* PbFeF$_7$ in #4: r²SCAN+U maximum magnetic moment on an individual atom 4.06 μB, J$_s$ 0.00 T, lowest energy among non-FM spin configurations, referenced to FM -20 meV per magnetic atom
* K$_2$CdSn$_4$ in #121: hybrid DFT (HSE06) calculated minimum vertical gap between the valence and conduction bands 1.08 eV
* AgAuSe$_3$ in #11: r²SCAN+rVV10 (remark: the crystal is unstable) energy released on O$_2$ uptake 2.76 eV per molecule
* NbOBr2 in C2: r²SCAN+rVV10 D$_{calc}$ 4.89 g/cm^3, energy relative to competing phases -40 meV per atom, cohesive energy 4.92 eV per atom
* KTcO$_2$F in #141: r²SCAN+rVV10 calculated minimum vertical gap between the valence and conduction bands 1.20 eV
* LaBiFe$_2$O$_6$ in #8: DFT (r2SCAN) heat of formation -2.12 eV per atom
* Nb$_3$I$_8$ in #156: hybrid DFT (HSE06) calculated minimum vertical gap between the valence and conduction bands 0.98 eV
* PrMg$_3$ in #225: r²SCAN+rVV10 D$_{calc}$ 3.50 g/cm^3, energy relative to competing phases -35 meV per atom, total density of states (TDOS) at E$_F$ 0.48 per eV per atom; vs lab value: density = 3.485 g/cm³ (Fe3Al type, single crystal)
* KNi$_2$F$_7$ in #74: r²SCAN+U D$_{calc}$ 3.60 g/cm^3, energy relative to competing phases 36 meV per atom
* Co3Fe2F15 in P-1: r²SCAN+U maximum magnetic moment on an individual atom 4.05 μB, J$_s$ 0.00 T, lowest energy among non-FM spin configurations, referenced to FM -179 meV per magnetic atom
* SrSeO$_3$ in #198: DFT (r2SCAN) mean atomic volume 16.8 Å^3/atom; vs lab value: SrSeO3 (P21/m): volume = 15.29 Å³/atom (295 K, diffraction)
* LiV2Cl6 in P-31c: DFT (r2SCAN) maximum magnetic moment on an individual atom 2.33 μB, J$_s$ 0.33 T, magnitude of the spin polarisation of the Fermi-level density of states 100 %, lowest energy among non-FM spin configurations, referenced to FM 11 meV per magnetic atom
* RbLuSe$_2$ in #166: DFT (PBE) D$_{calc}$ 5.79 g/cm^3, energy relative to competing phases -152 meV per atom, cohesive energy 4.23 eV per atom
* Ba2CoNbO6 in C2/c: r²SCAN+U calculated minimum vertical gap between the valence and conduction bands 1.56 eV
* LiThGe in #139: DFT (r2SCAN) mean atomic volume 23.4 Å^3/atom
* RbAlSi in #194: r²SCAN+rVV10 shear modulus 25.3 GPa, E-modulus 61.3 GPa
* RhHgPb in P4/mbm, no spin: r²SCAN+rVV10 heat of formation -0.09 eV per atom
* stannite Cu2HgGeS4 in I-42m: DFT (PBE) D$_{calc}$ 5.34 g/cm^3, energy relative to competing phases 0 meV per atom, cohesive energy 3.19 eV per atom, total density of states (TDOS) at E$_F$ 0.00 per eV per atom; vs lab value: density = 5.5339 g/cm³ (low-temperature tetragonal, calculated from X-ray cell)
* Zn(OH)F in #186: r²SCAN+rVV10 heat of formation -1.81 eV per atom
* antifluorite Rb$_2$S: hybrid DFT (HSE06) calculated band gap 2.97 eV
* NaPd$_2$Tl in #194: DFT (r2SCAN) heat of formation -0.21 eV per atom
* Cu$_2$SiTe$_3$ in #9: DFT (r2SCAN) D$_{calc}$ 5.73 g/cm^3, energy relative to competing phases 19 meV per atom, cohesive energy 3.32 eV per atom; vs lab value: Cu2SiTe3 (phase not stated): density = 5.69 g/cm³ (300 K)
* PuPtAu in #74: DFT (PBE) D$_{calc}$ 17.31 g/cm^3, energy relative to competing phases 81 meV per atom, cohesive energy 4.58 eV per atom, total density of states (TDOS) at E$_F$ 3.29 per eV per atom
* NiV$_2$Se$_4$ in #12: DFT (PBE) magnetic moment per atom 0.00 μB/atom
* LiCrF$_4$ in #13: DFT (PBE) D$_{calc}$ 3.36 g/cm^3, cohesive energy 4.48 eV per atom
* LiBH$_4$ in #137: DFT (r2SCAN) heat of formation -0.34 eV per atom; vs lab value: LiBH4 (Pnma): formation enthalpy = -0.3296 eV/atom (298 K)
* Gd$_2$SnS$_5$ in #55: DFT (r2SCAN) D$_{calc}$ 5.80 g/cm^3, energy relative to competing phases 1 meV per atom, cohesive energy 4.92 eV per atom; vs lab value: density = 5.907 g/cm³ (orthorhombic, from X-ray cell)
* LiCuO in #216: DFT (r2SCAN) D$_{calc}$ 4.95 g/cm^3, energy relative to competing phases 420 meV per atom, cohesive energy 3.65 eV per atom
* Rb$_2$Sr(SeO$_4$)$_2$ in #166: DD-r²SCANH with spin-orbit coupling DD-r2SCANH minimum direct gap minus fundamental gap 0.00 eV
* KLiSe in #129: hybrid DFT (HSE06) calculated band gap 3.62 eV
* CsZnF3 in Pm-3m, compare: structure: DFT (PBEsol) volume V from the PBE functional revised for solids (PBEsol) 14.84 Å^3/atom, formation energy calculated with the PBEsol functional -2.495 eV per atom
* CaFe$_2$O$_4$ in #20: r²SCAN+U heat of formation -2.08 eV per atom; vs lab value: CaFe2O4 (Pnma): formation enthalpy = -363.47 kcal/mol (single crystal, 298 K)